B2 TiRu (space group Pm-3m), at 3 GPa / PET-OMat-S (machine-learned potential) / mean atomic volume: 14.4 Å³/atom; vs lab value: TiRu (Pm-3m) at ambient pressure: volume = 14.42 Å³/atom (diffraction)
Cd2MgS3 (space group #156) / r²SCAN / directional harmonic mean hole mass ⟨1/mh*⟩⁻¹: 0.453 m0
NbHg6 (space group Fm-3m) / PBEsol / ΔHf: 0.09 eV/atom
Cr3Re (space group #123) / PET-OMat-S (machine-learned potential) / elastic constant C44: 116.0 GPa / polycrystalline Poisson's ratio ν (Hill average): 0.289 / aggregate compressional wave velocity VP: 6.074 km/s / transverse wave speed cT in a polycrystalline solid: 3.306 km/s / Debye temperature ΘD from the average sound velocity: 472.3 K
BN (space group #194), -1% (0001) biaxial strain / non-SCC DFTB+LJ (tight binding) / effective mass of electrons: 0.58 m0
MoP2 (space group #12) / WC / calculated band gap Eg: 0.00 eV; vs lab value: MoP2 (orthorhombic Cmc21): band gap = 0 eV (metallic, no gap)
ordered MoS0.25Se1.75 (space group #156), +1.6% biaxial strain in (0001), no Poisson relaxation / PBE+D3(BJ) / directional harmonic mean hole mass ⟨1/mh*⟩⁻¹: 0.964 m0 / ΔE vs. the undeformed cell: 6.660 meV per atom / mean in-plane stress (negative in compression): 3.501 GPa
Ir5Sn7 (space group #107), -1.5% (001) biaxial strain / PBE (remark: doubtful) / DOS near EF (about ±0.4 eV): 0.352 states/eV per atom
ordered NbS0.5Se1.5 (space group #187) / PBE (remark: doubtful) / DOS near EF (about ±0.4 eV): 0.713 states/eV per atom
CdZnNb2S7 (space group #5), +1.5% biaxial strain in (001), no Poisson relaxation / optB88-vdW / directional harmonic mean hole mass ⟨1/mh*⟩⁻¹: 0.580 m0
Al2O3 (space group #160) / rigid-ion Morse (force field) / mean atomic volume: 8.8 Å³/atom; vs lab value: Al2O3 (R-3c): volume = 8.47 Å³/atom (300 K, diffraction)
α-GeTe (space group #160) / r2SCAN+rVV10 / ΔHf: -0.05 eV/atom; vs lab value: formation enthalpy = -49.5 kJ/mol (powder, 298 K)